DFT results

Within r2SCAN, FeSi-type RuGe is found to have a volume of 14.3 A^3/atom. La6InAgZn4 (space group I4/mmm) was studied in PBEsol, where its volume equals 26.1 A^3/atom. Ag2HgSnS2Se2 (space group Fmm2) was studied in optB88-vdW, where its volume equals 27.5 A^3/atom. In experiments on unstrained TiN (Fm-3m), the volume is 9.49 Å³/atom (diffraction). Within r2SCAN, rock-salt TiN ((001) plane strained biaxially by +1.5%) is found to have a volume of 9.7 A^3/atom. Sn4SSe2Te (space group Cmmm) was studied in PBEsol, where its volume equals 26.7 A^3/atom. In the lab, unstrained NiSi (Pnma) shows a volume of 12.10 Å³/atom (diffraction). Within HSEsol, epsilon-FeSi-type NiSi (uniaxial strain ε = -1.2% along [111]) is found to have a volume of 10.8 A^3/atom. InB4PSb2As2 (space group P1) was studied in r2SCAN+rVV10, where its volume equals 17.1 A^3/atom. Within rVV10, PdPtSn2S8 (space group P-1) is found to have a volume of 21.4 A^3/atom. Rh2CdPb3 (space group Fmmm) was studied in r2SCAN, where its volume equals 23.4 A^3/atom. Ru2CuAl6 (space group P-3m1) was studied in r2SCAN+SOC, where its volume equals 16.3 A^3/atom. Within Hartree-Fock, AgNaCdSiS4 (space group I-4) is found to have a volume of 25.5 A^3/atom. Within PBEsol, Ba2MgSbO6 (space group Fm-3m) is found to have a volume of 13.6 A^3/atom. ordered InBr0.5Cl0.5 (space group Pm) was studied in TPSSh, where its volume equals 31.0 A^3/atom. Ru6Ge2Si (space group P-6) was studied in MACE-MPA-0 (machine-learned potential), where its volume equals 14.3 A^3/atom. Within PBEsol, MgZrNi2 (space group Amm2) is found to have a volume of 15.6 A^3/atom. In the lab, unstrained NbTe2 (C2/m) shows a volume of 26.20 Å³/atom (diffraction). Within HSE06+D3(BJ), 1T-NbTe2 (uniaxial strain ε = -0.5% along [1-100]) is found to have a volume of 23.9 A^3/atom. As measured, unstrained ZnO (P63mc) has a volume of 11.90 Å³/atom (298 K, diffraction). ZnO (space group F-43m) (uniaxial strain ε = -2.4% along [110]) was studied in HSE06, where its volume equals 11.8 A^3/atom. AlInGaBAs4 (space group Pm) (under 1.5 GPa pressure) was studied in PET-OMat-S (machine-learned potential), where its volume equals 21.8 A^3/atom. Within LDA, Rb2MoCl4Br2 (space group I4/mmm) is found to have a volume of 26.0 A^3/atom. Within PET-OMAD-S (machine-learned potential), BiGaF6 (space group R-3) ((11-20) plane strained biaxially by -1%) is found to have a volume of 15.3 A^3/atom. EuTi2Ir2 (space group I4/mmm) was studied in PET-OMat-S (machine-learned potential), where its volume equals 20.0 A^3/atom. ordered Hf0.5Ti0.5B2 (space group Immm) was studied in MACE-MPA-0 (machine-learned potential), where its volume equals 9.3 A^3/atom. In7Sb2 (space group P-31m) was studied in HSE12s, where its volume equals 27.0 A^3/atom. Within BEEF-vdW, TaNbWSi6 (space group P2) is found to have a volume of 14.3 A^3/atom. Within PBEsol, Lu2Zr2Ag (space group I4/mmm) is found to have a volume of 22.8 A^3/atom. Ag6CuNiIn4 (space group Cm) was studied in HSE06, where its volume equals 18.0 A^3/atom. Within r2SCAN-L, NbRu2Zn (space group Fm-3m) (at 10 GPa) is found to have a volume of 14.1 A^3/atom. Ca4O4Br3Cl (space group Cm) was studied in HSE06+D3(BJ), where its volume equals 20.4 A^3/atom. Within r2SCAN, Al6PAs5 (space group P-4m2) (under 1 GPa pressure) is found to have a volume of 22.2 A^3/atom. Experiment gives CdSe (P63mc) a volume of 28.05 Å³/atom (diffraction). wurtzite CdSe was studied in MACE-MPA-0+D3(BJ) (machine-learned potential), where its volume equals 29.0 A^3/atom. Within PET-MAD-S 1.6+D3(BJ) (machine-learned potential), LaAlSeS (space group Pm) is found to have a volume of 23.0 A^3/atom. Within LDA, AlSe2 (space group P-1) is found to have a volume of 24.7 A^3/atom.